Calculated properties

lanthanum orthoferrite (Imma), biaxially strained by -0.8% in the (001) plane by DFT-HSE06 → volume per atom 12.1 Å³ per atom; vs measured: unstrained LaFeO3 (Pnma): volume = 12.14 Å³/atom (275 K, diffraction)
Ti₄Se₇Te (P3m1) by N12 (remark: doubtful: it includes the strain energy of another functional's geometry) → heat of formation -1.00 eV atom⁻¹